## Pd2Ni5 (C2/m), (100) surface, 8.3 Å film
revPBE results
net magnetic moment: 0.59 μB/atom

## alpha-manganese(II) sulfate
revTPSS results
largest spin moment on one atom: 4.594 μB
experiment: ordered moment = 4.8 μB (for Mn, 4.2 K, neutron powder diffraction)